TiWO5 (Pm), +2% biaxial strain in the (001) plane, other dimensions held by r2SCAN (remark: doubtful) => electron effective mass 0.84 m₀
GeSi2 (Imm2), +0.8% biaxial strain in the (001) plane by Tersoff (force field) => volume per atom 21.0 Å3/atom
Cd4SeTe3 (P3m1), (0001) plane strained biaxially by +1% by PBE => minimum optical phonon frequency ω_min at the Γ point (imaginary modes negative) 19.70 cm-1
Cu6STeCl2 (C2) by PBE => Cu-site bond distance averaged over the first neighbor shell 2.566 Å
NiPt (R-3m) by LDA => electronic density of states near the Fermi level (within about 0.2 eV) 1.615 states/eV per atom, Fermi velocity averaged over the Fermi surface 3.175 10⁵ m/s, spin polarization near the Fermi level -51.81 %, largest atomic spin magnetic moment 0.662 Bohr magnetons [experiment: Ni0.5Pt0.5 (alloy, Fm-3m): ordered moment = 0.28 μB (for Ni, magnetic diffuse neutron scattering)]
TaSi7C8 (R3m), ε = +2.4% along [0001], all other strain components zero by PET-MAD-S 1.6 (machine-learned potential) => E(ε) − E(0) 9.094 meV/atom, longitudinal stress in uniaxial tension (+) or compression (−) 11.07 GPa
TiTaCr2N4 (P2/m), under 2.5 GPa by PBE => a 5.268 Å, b-axis lattice constant 3.044 Å, cell length c 5.011 Å, calculated density 8.573 g/cc, ⟨dNN⟩ 2.093 Å, average distance from the Cr site to its 6 nearest neighbors 2.084 Å
TaVO5 (Cmmm) by PBE => volume per atom 17.5 Å3/atom [experiment: TaVO5 (Pnma): volume = 16.19 Å³/atom (diffraction)]
TaMoC2 (P4/mmm), -2% [110] uniaxial strain by r2SCAN+D3(BJ) => electronic density of states near the Fermi level (within about 0.2 eV) 0.446 states/eV per atom, E(ε) − E(0) 9.710 meV/atom, longitudinal stress in uniaxial tension (+) or compression (−) -15.18 GPa
Mn4PtNi5 (P4/mmm) by PBE => electronic density of states near the Fermi level (within about 0.2 eV) 0.845 states/eV per atom, spin polarization near the Fermi level -6.07 %, largest atomic spin magnetic moment 3.531 Bohr magnetons
CdI2, nanosheet, both in-plane lattice constants changed by +1% by PW91 => mh* (harmonic average over directions) 0.686 m₀, E(ε) − E(0) 0.878 meV/atom, average in-plane stress σ2D (+ tensile, − compressive) 0.316 N/m
Cs2NaCrF6 (Fm-3m) by BLYP => theoretical electronic band gap 2.27 eV
YNbC2 (R-3m) by r2SCAN+SOC => formation enthalpy -0.62 eV atom⁻¹
In4As3P (P-43m) by LDA => volume per atom 26.9 Å3/atom
AuC6 (P6/mmm), at 12 GPa by GFN1-xTB (tight binding) => volume per atom 10.7 Å3/atom
Hg2ZnTe3 (C2), +2% biaxial strain in the (001) plane, other dimensions held by RPBE+D3 => E(ε) − E(0) 4.207 meV/atom, mean biaxial stress (tension positive) 1.072 GPa
Ga3In2P5 (R3m) by LDA => mh* (harmonic average over directions) 0.169 m₀
Ni2GeSi (P21/c) by LDA (remark: doubtful: it includes the strain energy of another functional's geometry) => formation enthalpy -0.46 eV atom⁻¹
Ba4Bi3 (I-43d), +1.5% biaxial strain in the (111) plane by r2SCAN => E(ε) − E(0) 2.120 meV/atom, mean biaxial stress (tension positive) 0.570 GPa
NiSi (Pmmn), ε = +2.4% along [010], all other strain components zero by PBE => electronic density of states near the Fermi level (within about 0.2 eV) 0.295 states/eV per atom, Fermi velocity averaged over the Fermi surface 5.530 10⁵ m/s, E(ε) − E(0) 4.255 meV/atom, longitudinal stress in uniaxial tension (+) or compression (−) 4.752 GPa
Au3Cu4 (Imm2) by PET-OMAD-S (machine-learned potential) => volume per atom 13.9 Å3/atom
HfTa3Si4 (Pm) by PET-OMat-S (machine-learned potential) => volume per atom 15.8 Å3/atom
Y3ScCu4 (Im-3m), (001) plane strained biaxially by -1.5% by LDA => volume per atom 18.1 Å3/atom
La3FeAl2O9 (P4/mmm), (110) plane strained biaxially by -1% by PBEsol => a 3.766 Å, cell length c 11.27 Å, calculated density 6.965 g/cc, ⟨dNN⟩ 2.028 Å, minimum distance from Al to its nearest neighbors 1.859 Å, d_max from Al to its first coordination shell 1.883 Å
B2 NiAl by PBEsol (remark: without LO-TO splitting) => highest-frequency Γ mode without LO–TO splitting 304 cm-1
WReS2Te2 (P-6m2), under 6 GPa by MS2 => electronic density of states near the Fermi level (within about 0.2 eV) 0.350 states/eV per atom
Nb2TiVSe8 (C2/m), (001) plane strained biaxially by +0.75% by PBEsol => electronic density of states near the Fermi level (within about 0.4 eV) 0.599 states/eV per atom, spin polarization near the Fermi level 27.88 %, largest atomic spin magnetic moment 1.376 Bohr magnetons, E(ε) − E(0) 0.788 meV/atom, mean biaxial stress (tension positive) 0.970 GPa
4H diamond (C) (P63/mmc), +1.6% [0001] uniaxial strain by Tersoff (force field) => E(ε) − E(0) 5.714 meV/atom, longitudinal stress in uniaxial tension (+) or compression (−) 19.87 GPa
CdLaPd (P-62m) by SevenNet-0 (machine-learned potential) => formation enthalpy -0.70 eV atom⁻¹
Ga4N3P (P3m1) by PBE+D3(BJ) (remark: doubtful: the cell may not be fully relaxed) => formation enthalpy 0.02 eV atom⁻¹
K2Na2OI2 (I4/mmm), under 2 GPa by PBEsol => a 5.044 Å, cell length c 15.24 Å, calculated density 3.375 g/cc, ⟨dNN⟩ 2.526 Å, minimum distance from I to its nearest neighbors 3.001 Å, d_max from I to its first coordination shell 3.001 Å
H2CdGeO4 (Pm), (001) plane strained biaxially by -2% by SevenNet-l3i5 (machine-learned potential) => E(ε) − E(0) 5.010 meV/atom, mean biaxial stress (tension positive) -4.357 GPa